crystal; space group; case; functional; remark; result; observed
cubic SrTiO₃; Pm3̄m; -1.6% uniaxial strain along [111]; rigid-ion Morse (force field); -; "energy relative to the unstrained cell 2.973 meV/atom; uniaxial stress, positive in tension -4.945 GPa"; -
AlP; P6₃mc; on the lattice of AlAs; MACE-MPA-0 (machine-learned potential); -; elastic constant C44 37.77 GPa; -
Tl₂Al₂SO₃; R3̄m; -; PBE0@PBE; -; theoretical smallest direct gap 3.734 eV; -
24R-SiC; R3m; +2.4% biaxial strain in the (0001) plane; PBE; -; volume 11.0 Å³/atom; unstrained SiC (24-layer polytype, R3m): volume = 10.37 Å³/atom (diffraction)
rock-salt CsH; -; -; PBE; -; bulk modulus 9 GPa; bulk modulus = 8 GPa (powder, high-pressure X-ray diffraction)
PtPdTe₂Se₂; P3m1; +1% uniaxial strain along [11-20]; PBEsol; -; mean transverse strain -0.367 %; -
V2MnRu; P4/mmm; -; SevenNet-l3i5 (machine-learned potential); -; formation energy -0.34 eV/atom; -
SnZnSe₂; -; 2D sheet; LDA; -; mean electron effective mass 0.27 m_e; -
Sr₂AlBiO₆; Fm3̄m; -; r2SCAN; doubtful; theoretical smallest direct gap 0.808 eV; -
Ga3AlAs4; Pm; +1% biaxial strain in the (001) plane; PBEsol; -; "lattice constant a 7.010 Å; lattice constant b 4.055 Å; lattice constant c 13.15 Å; density 4.761 g/cm³; mean distance to the nearest neighbour 2.473 Å; shortest distance from As to its first shell of neighbours 2.470 Å"; -
zinc-blende CdS; F4̄3m; -; PET-OMAD-S (machine-learned potential); -; formation energy -0.63 eV/atom; formation enthalpy = -147.6 kJ/mol, or -0.7651 eV/atom (powder, 298 K, oxide melt drop solution calorimetry)
L12 Fe₃Ge; -; -; PBEsol; -; "lattice constant a 3.597 Å; density 8.568 g/cm³; mean distance to the nearest neighbour 2.544 Å"; a = 3.66 Å (cubic L1_2 (ε1))